With r2SCAN+rVV10, we obtain for beta-HgCrO₄ a volume of 14.6 Å³ per atom.

With r²SCAN, we obtain for Zn₂B₂O₅ (P-1, No. 2) (no spin) a volume of 9.6 Å³ per atom.

With r2SCAN+rVV10, we obtain for Cs₂HfF₆ (P-3m1, No. 164) a volume of 18.8 Å³ per atom. Experimentally, it has a volume of 19.65 Å³/atom (diffraction).

Calculations on CsSnCl₃ (R3m, No. 160) with HSEsol yield a volume of 34.7 Å³ per atom. Measurements on CsSnCl3 (Pm-3m) find a volume of 33.35 Å³/atom (diffraction).

With GGA-PBE, we obtain for Cs3GdI6 (R-3) a volume of 61.8 Å³ per atom.

Calculations on TlTaS₃ (Cmc2₁, No. 36) with r²SCAN yield a volume of 27.6 Å³ per atom. In the lab, TlTaS3 (Pnma) shows a volume of 22.97 Å³/atom (diffraction).

Calculations on LaAgAu (Pnma) (no spin) with r²SCAN yield a volume of 24.2 Å³ per atom.

Calculations on GdAuSc2O4 (P4/mmm) with GGA-PBE yield a volume of 15.5 Å³ per atom.

With r²SCAN, we obtain for Zr₃Mo₂Si₃ (P6₃/mcm, No. 193) a volume of 17.0 Å³ per atom.

Calculations on LiHgVO₄ (Cmcm, No. 63) with r²SCAN yield a volume of 13.1 Å³ per atom.

Calculations on Ag₅Fe₃O₈ (R-3m, No. 166) with r2SCAN+U yield a volume of 12.9 Å³ per atom.

Calculations on Li₄Ga₃H₁₂(BH₄) (Pm, No. 6) with r²SCAN yield a volume of 10.2 Å³ per atom.

With HSE, we obtain for NaBeAlP2 (P2/m) a volume of 17.8 Å³ per atom.

With r²SCAN, we obtain for Th₃Ge₂ (P4/mbm, No. 127) a volume of 26.6 Å³ per atom. Experimentally, it has a volume of 26.51 Å³/atom (diffraction).

Calculations on MgMnN₂ (R-3m, No. 166) with r²SCAN yield a volume of 9.0 Å³ per atom.

Calculations on Na₃Ni₁₀O₂₀ (P-1, No. 2) with r2SCAN+rVV10 yield a volume of 11.5 Å³ per atom.

With r²SCAN, we obtain for SbO(AsO₄) (C2/c, No. 15) a volume of 13.4 Å³ per atom. When SbO(AsO4) (P212121) is measured, the volume is 14.04 Å³/atom (diffraction).

Calculations on HBr₂ (C2/m, No. 12) with r2SCAN+rVV10 yield a volume of 24.7 Å³ per atom.

Calculations on Au2In2Ga (P63/mmc) with r²SCAN yield a volume of 22.0 Å³ per atom.

Calculations on ZrTeO₄F₂ (P1, No. 1) with r²SCAN yield a volume of 14.3 Å³ per atom.

Calculations on As3P (R3) with r²SCAN yield a volume of 23.2 Å³ per atom.

Calculations on Bi₂SnO₅ (C2/c, No. 15) with r²SCAN yield a volume of 15.0 Å³ per atom.

With r2SCAN+rVV10, we obtain for W2MoS (P4/nmm) a volume of 16.2 Å³ per atom.

With r2SCAN+U, we obtain for Na₃Cr₄O₁₂ (R3, No. 146) a volume of 13.5 Å³ per atom.

Calculations on RaSrAt₄ (P2₁/m, No. 11) with r2SCAN+rVV10 yield a volume of 49.9 Å³ per atom.

Calculations on La₉Hg₃N₄ (P4/mmm, No. 123) (no spin) with r²SCAN yield a volume of 25.1 Å³ per atom.

Calculations on K₄Pt₃Sb₂ (P-3m1, No. 164) with r2SCAN+rVV10 yield a volume of 28.3 Å³ per atom.

Calculations on Rb₂Pt₃Pb₄ (Fmmm, No. 69) (no spin) with r2SCAN+rVV10 yield a volume of 26.6 Å³ per atom.

Calculations on 2H-BaCoO₃ (P6₃/mmc, No. 194) with r²SCAN yield a volume of 13.0 Å³ per atom. In experiments on BaCoO3 (P-6m2), the volume is 13.11 Å³/atom (diffraction).

With r2SCAN+U, we obtain for Ba₂BiMnO₆ (Fm-3m, No. 225) a volume of 14.0 Å³ per atom.

With r²SCAN, we obtain for Ti₄C₂N (P2/c, No. 13) a volume of 11.3 Å³ per atom.

Calculations on TmGaO3 (P63/mmc) with r²SCAN yield a volume of 12.0 Å³ per atom.